Simulation summary

Task: estimate the r²SCAN result for Ca2V2O7 (space group P41212).
Answer: formation energy -3.0 eV atom⁻¹
As measured, Ca2V2O7 (P-1) has a formation enthalpy of -3083 kJ/mol (298 K, Kubaschewski's thermochemical tables).

Task: estimate the r2SCAN+U result for zircon-type lutetium orthovanadate.
Answer: formation energy -3.2 eV atom⁻¹

Task: estimate the r²SCAN result for Mn3B4 (space group Immm).
Answer: formation energy -0.4 eV atom⁻¹
When it is measured, the formation enthalpy is -236.4 kJ/mol (orthorhombic, 298 K).

Task: estimate the r2SCAN+D4 result for (BF3)(CF4)2(SeF4) (space group P1, triclinic).
Answer: formation energy -2.2 eV atom⁻¹

Task: estimate the r²SCAN result for GaS (gallium(II) sulfide) (space group Pnnm, orthorhombic).
Answer: formation energy -0.7 eV atom⁻¹
Experiment gives GaS (hexagonal, P63/mmc) a formation enthalpy of -209.2 kJ/mol (298 K).

Q: What does r2SCAN+rVV10 give for CoSbSe (space group P213)?
A: The formation energy is -0.3 eV atom⁻¹.

Q: What does r²SCAN give for ScGaO3 (space group R3c, rhombohedral)?
A: The formation energy is -2.9 eV atom⁻¹.

Q: What does r2SCAN+rVV10 give for Tl2HgS4 (space group P212121, orthorhombic)?
A: The formation energy is -0.2 eV atom⁻¹.

Q: What does r2SCAN+U give for K2FeAlO4 (space group I-4, tetragonal)?
A: The formation energy is -2.3 eV atom⁻¹.

Task: estimate the r2SCAN+rVV10 result for Ga2Se5 (space group C2).
Answer: formation energy -0.5 eV atom⁻¹

Q: What does r²SCAN give for Mo5IrB4 (space group P4/m)?
A: The formation energy is -0.4 eV atom⁻¹.

Q: What does r²SCAN give for Ni4GaO8 (space group I-4m2, tetragonal)?
A: The formation energy is -1.2 eV atom⁻¹.

Task: estimate the r2SCAN+D4 result for 2H-molybdenum diselenide.
Answer: formation energy -0.8 eV atom⁻¹
Experiment gives it a formation enthalpy of -234.4 kJ/mol (298 K, fluorine combustion calorimetry).

Task: estimate the r2SCAN+rVV10 result for Sr6CaY2O9 (space group P-31m).
Answer: formation energy -3.1 eV atom⁻¹

Task: estimate the r2SCAN+rVV10 result for Ca3SnI2 (space group P3112, trigonal).
Answer: formation energy -1.2 eV atom⁻¹

Task: estimate the HSE result for OsSiS (space group Pmn21, orthorhombic).
Answer: formation energy -0.5 eV atom⁻¹

Q: What does r2SCAN+rVV10 give for Ba8Rh2Pt (space group C2/m, monoclinic)?
A: The formation energy is -0.3 eV atom⁻¹.

Task: estimate the r2SCAN+rVV10 result for AlSb (aluminum antimonide) (space group Pnnm, orthorhombic).
Answer: formation energy -0.1 eV atom⁻¹
In experiments on AlSb (sphalerite, F-43m), the formation enthalpy is -12.44 kcal/mol (298 K, extrapolated from 800 K with constant ΔCp, solid-electrolyte emf).

Task: estimate the r²SCAN result for CuBSe2 (space group Pna21).
Answer: formation energy -0.2 eV atom⁻¹

Task: estimate the r²SCAN result for CaLaCu2O4 (space group I4/mmm, tetragonal).
Answer: formation energy -2.2 eV atom⁻¹

Q: What does r²SCAN give for L12 Ni3Pt (space group Pm-3m)?
A: The formation energy is -0.1 eV atom⁻¹.

Q: What does r2SCAN+rVV10 give for Cu2CdGeTe3S (space group Cm, monoclinic)?
A: The formation energy is -0.3 eV atom⁻¹.

Task: estimate the r2SCAN+rVV10 result for Hg3TeI4 (space group Cc, monoclinic).
Answer: formation energy -0.3 eV atom⁻¹

Task: estimate the rev-vdW-DF2 result for Pb3AsF3 (space group P3m1).
Answer: formation energy -1.5 eV atom⁻¹

Q: What does r²SCAN give for Ru2ZrSb (space group I4/mmm, tetragonal)?
A: The formation energy is -0.5 eV atom⁻¹.

Task: estimate the HSE result for Be2PdS3 (space group P-4m2, tetragonal).
Answer: formation energy -1.0 eV atom⁻¹

Q: What does r2SCAN+rVV10 give for Li2Mg12ScAlO16 (space group Pmmm, orthorhombic)?
A: The formation energy is -3.0 eV atom⁻¹.

Task: estimate the r²SCAN result for ZnSc15N16 (space group Im-3m, cubic).
Answer: formation energy -2.0 eV atom⁻¹

Task: estimate the r2SCAN+rVV10 result for K3V5O14 (potassium pentavanadate) (space group P31m, trigonal).
Answer: formation energy -2.6 eV atom⁻¹

Task: estimate the HSE result for Ag3SbS4 (space group Pmn21, orthorhombic).
Answer: formation energy -0.2 eV atom⁻¹

Task: estimate the GGA-PBEsol result for BaBe5 (space group P6/mmm, hexagonal).
Answer: formation energy 0.4 eV atom⁻¹

Q: What does r²SCAN give for PaSn4 (space group P4/mmm, tetragonal)?
A: The formation energy is -0.2 eV atom⁻¹.